Compound  Symmetry  System  Functional  Remark  Result  experiment
Th3Ni3Sb4  I-43d  (110) surface  RPBE  -  CH adsorption energy (RPBE) 1.45 eV  -
Mg2 Rb4 S5  P1  -  HSE  -  theoretical Eg (direct) 3.64 eV  -
Ge1 Ni12 Sn2 Zn9  Pmmm  -  r²SCAN  -  calculated density 9.05 g/cm³; decomposition energy ΔEd (compound minus competing phases) 39 meV atom⁻¹; crystal binding energy relative to isolated atoms 3.52 eV per atom; DOS at EF 0.51 per eV per atom  -
Si5 Ti11  Amm2  -  r²SCAN  -  calculated density 4.41 g/cm³; decomposition energy ΔEd (compound minus competing phases) 72 meV atom⁻¹; crystal binding energy relative to isolated atoms 5.28 eV per atom; DOS at EF 0.69 per eV per atom  -
Ca6MgCu22  R3m  interstitial H  r²SCAN  -  total magnetic moment of the cell with one extra H atom relative to the pristine cell 0.00 μB  -
stannite Cu2ZnSnS4  -  -  r2SCAN+rVV10  -  modulus of rigidity (G) 31 GPa; modulus of elasticity 83 GPa  -
Ga1 Li1 Mg2 Te4  Pmn21  -  derived from HSE06, and from the study of doping limits (r2SCAN+rVV10, against HSE06's band edges)  -  separation of the n-type and p-type Fermi-level pinning energies 0.91 eV  -
LiNbO3-type MgSnO3  -  -  r²SCAN  -  ion-clamped dielectric constant (r²SCAN) 3.74  -
Al1 In1 Mg1 Te4  I-4  -  derived from HSE06, and from the study of doping limits (r2SCAN+rVV10, against HSE06's band edges)  -  separation of the n-type and p-type Fermi-level pinning energies 0.90 eV  -
Nd2ThAs3  Immm  -  r2SCAN+rVV10  4f moments left out  net magnetization 0.00 μB per atom  -
Ga1 Pd1 Y1  Pnma  H_i  r²SCAN  -  binding energy of a single interstitial H atom 0.18 eV; lattice volume expansion due to a single hydrogen interstitial 2.3 Å³; total magnetic moment of the cell with one extra H atom relative to the pristine cell 0.00 μB  -
Zr3Al2  P42/mnm  compare: mixture  BEEF-vdW  -  E_f (BEEF-vdW) -0.409 eV per atom; σ(ΔEf) over the BEEF-vdW ensemble 0.024 eV per atom; ensemble error estimate for the energy with respect to the mixture of competing phases 32 meV atom⁻¹; fraction of the ensemble in which it is lower in energy than the mixture of competing phases 14 %  formation enthalpy -245 kJ/mol (tetragonal Al2Zr3 type (tP20), 298 K, solution calorimetry in liquid Al)